Th2AlH4 (I4/mcm): calculated and measured properties

### Lattice constant a
| source | value | notes |
|---|---|---|
| r²SCAN | 7.643 Å | calculated |
| experiment | 7.629 Å | powder neutron diffraction |
| experiment | 7.632 Å | AlTh2H4 type |

### Lattice constant c
| source | value | notes |
|---|---|---|
| r²SCAN | 6.503 Å | calculated |
| experiment | 6.517 Å | powder neutron diffraction |
| experiment | 6.531 Å | AlTh2H4 type |